DFT results

Ca2FeH6 [Fm-3m] | r2SCAN meta-GGA | magnetization M 0.00 μB per atom
Ag2CdSiTe3Se [Cm] | r2SCAN meta-GGA | magnetization M 0.00 μB per atom
K$_2$Cu(SO$_4$)$_2$·6H$_2$O [P2$_1$/c] | r2SCAN+U+rVV10 | volume 10.1 Å³/atom; vs experimental value: volume 10.62 Å³/atom (diffraction)
Br$_2$GeI$_2$ [C2/c] | r2SCAN+rVV10 (remark: the crystal is unstable) | reaction energy for release of solid iodine 0.24 eV per I atom
N$_4$Ni$_7$Sr$_3$ [Immm] | PBEsol+DMFT at 600 K with a fixed double counting | percentage of magnetic-ion-derived states at the poorer edge of the DMFT gap E$_g$, reported as 0 if E$_g$ is zero or set by a wide band 0.00 %
Ca2Pt2Ge [C2/c], (110) surface | r2SCAN meta-GGA | specific surface energy 1.00 J/m²
antifluorite Ag2Te [Fm-3m] | r2SCAN meta-GGA | magnetization M 0.00 μB per atom
Pd3Te8 [R-3m] | r2SCAN meta-GGA | E$_{form}$ -0.23 eV atom⁻¹
CrF$_4$Na [P2$_1$/c] | r2SCAN+U | calculated band gap E$_g$ 3.53 eV
MnP-type PtGe [Pnma] | r2SCAN meta-GGA | magnetization M 0.00 μB per atom
alpha-Fe$_2$O$_3$ [R-3c] | r2SCAN meta-GGA | average potential for lithium uptake down to 0.05 V 1.57 V | specific capacity Q for Li at potentials ≥ 0.05 V 1007 mAh/g | volume expansion on discharge to 0.05 V vs. Li metal 91 %
BeCu$_2$GeSe$_4$ [I-4] | r2SCAN meta-GGA | D$_{calc}$ 5.38 g/cm^3 | energy relative to competing phases 8 meV atom⁻¹ | E$_{coh}$ 3.65 eV atom⁻¹
hercynite (Al$_2$FeO$_4$) | r2SCAN meta-GGA | bulk elastic modulus 208 GPa; vs experimental value: bulk modulus 210.3 GPa (single crystal, MHz ultrasonics)
Al$_3$Ge$_3$Y [R-3] | r2SCAN meta-GGA | magnetization M 0.00 μB per atom
InSb$_2$Se$_3$ [C2/m] | r2SCAN+rVV10 | magnetization M 0.00 μB per atom
rock-salt MnTe [Fm-3m] | r2SCAN meta-GGA | E$_{form}$ -0.52 eV atom⁻¹; vs experimental value: MnTe (P63/mmc): formation enthalpy -108.7 kJ/mol (powder, 298 K, EMF with liquid electrolyte)
(21-30)-oriented Mn$_2$Nb surface [P6$_3$/mmc] | r2SCAN meta-GGA | work function Φ 3.97 eV
AsSSi [P-1] | TASK | calculated TASK lowest direct band gap minus fundamental band gap 0.71 eV
MnTiO3 [R3c] | HSE06 hybrid DFT | K$_{HSE06}$ 168 GPa | G$_{HSE06}$ 72 GPa | Young's modulus calculated with HSE06 190 GPa; vs experimental value: bulk modulus 158 GPa (LiNbO3 type, MnTiO3 II)
BaV2O6 [C222], (001) surface | r2SCAN meta-GGA (remark: may be polar) | specific surface energy 1.68 J/m²
BaMn2Ge2 [I4/mmm], (103) surface | r2SCAN meta-GGA | work function Φ 3.38 eV
FeGe [P4/mmm] | the RPA on formation and cohesion (on r2SCAN's orbitals) | cohesive energy in the random-phase approximation 3.91 eV atom⁻¹ | random-phase-approximation (RPA) formation energy 0.132 eV atom⁻¹
(011)-oriented Li$_3$MoO$_4$ surface [Pmmn] | r2SCAN meta-GGA | work function Φ 2.88 eV
Al$_4$Fe$_8$Y [I4/mmm] | r2SCAN meta-GGA | magnetization M 1.46 μB per atom